| formula | symmetry | system | theory | remark | result | measured |
|---|---|---|---|---|---|---|
| trigonal Rb$_{3}$Gd$_{2}$Cl$_{9}$ | P-3m1 | - | PBE+U | - | magnetic moment 1.00 μB per atom | - |
| tetragonal ScHf$_{4}$N$_{5}$ | I4/m | uniaxial [110] strain of -3% | PBEsol | - | density of states within about 0.2 eV of the Fermi level 0.267 states/eV per atom; energy relative to the unstrained cell 15.70 meV/atom; uniaxial stress, positive in tension -15.24 GPa | - |
| orthorhombic CoCu | Cmmm | at a pressure of 10 GPa | r2SCAN | - | calculated band gap 0.00 eV | - |
| orthorhombic ordered Ge$_{0.75}$Si$_{0.25}$ | Pmn2$_{1}$ | uniaxial [001] strain of +1.5% | LDA | doubtful: the gap is so narrow that the bands may be crossed or inverted | calculated smallest direct gap 0.058 eV | - |
| cubic BaSrTi$_{2}$O$_{6}$ (BST 50/50) | Fm-3m | +1.5% strain along the [111] axis, no transverse cell relaxation | rigid-ion Morse (force field) | - | energy relative to the unstrained cell 2.866 meV/atom; uniaxial stress, positive in tension 4.852 GPa | - |
| CdSc$_{2}$Se$_{4}$ | - | two-dimensional structure, with the lattice vectors of MgSc$_{2}$Se$_{4}$ | r2SCAN | - | calculated band gap 1.51 eV | - |
| orthorhombic ZrW$_{3}$Si$_{8}$ | Amm2 | with the lattice vectors of ZrTi$_{3}$Si$_{8}$ | r2SCAN | - | mean distance to the nearest neighbour 2.515 Å; mean distance from the W site to its 10 nearest neighbours 2.691 Å | - |
| wurtzite zinc(II) sulfide | P6$_{3}$mc | - | GW (G0W0 from PBE) | - | calculated band gap 3.16 eV | band gap = 3.91 eV (2H, 2 K, gap at Gamma) |
| cubic strontium difluoride | Fm-3m | - | BLYP | - | volume 17.4 Å³ per atom | volume = 16.26 Å³/atom (diffraction) |
| trigonal TaWCN | P31m | - | PBEsol | - | density 15.40 g/cm³; mean distance to the nearest neighbour 2.189 Å; lattice constant a 5.051 Å; lattice constant c 5.723 Å; mean distance from the W site to its 6 nearest neighbours 2.171 Å | - |
| omega-Zr | P6/mmm | - | PW91 | - | elastic constant C13 49.94 GPa; elastic constant C33 202.6 GPa; elastic constant C44 33.99 GPa; Poisson's ratio (Hill average) 0.302; longitudinal speed of sound in a polycrystal 4.922 km/s; transverse speed of sound in a polycrystal 2.620 km/s | Poisson's ratio = 0.311 (ultrasonic velocities), longitudinal speed of sound = 4.996 km/s (polycrystal, ultrasonic interferometry at about 7-11 GPa), transverse speed of sound = 2.616 km/s (polycrystal, ultrasonic interferometry at about 7-11 GPa) |
| rhombohedral LuYAl2O6 (lutetium yttrium aluminum oxide) | R32 | +2% biaxial strain in the (0001) plane | MS2 | - | calculated smallest direct gap 5.178 eV | - |
| pyrite iron disulphide | Pa-3 | - | PET-MAD-S 1.6 (machine-learned potential) | - | volume 13.1 Å³ per atom | volume = 13.25 Å³/atom (295 K, diffraction) |
| cubic Ga$_{4}$C | P-43m | - | SCAN | - | density of states within about 0.2 eV of the Fermi level 0.303 states/eV per atom | - |
| tetragonal Hf$_{2}$GeSiO$_{8}$ | I-4 | - | MACE-MPA-0 (machine-learned potential) | - | shear modulus (Hill average) 96.47 GPa; Young's modulus (Hill average) 252.9 GPa; elastic constant C11 411.2 GPa; elastic constant C12 168.2 GPa; elastic constant C13 140.1 GPa; elastic constant C33 311.9 GPa | - |
| cubic MgAl$_{2}$S$_{4}$ (magnesium thioaluminate) | Fd-3m | - | HSE03 | - | calculated band gap 3.28 eV | MgAl2S4 (Pnma): band gap = 4.14 eV (single crystal, 300 K, optical energy gap) |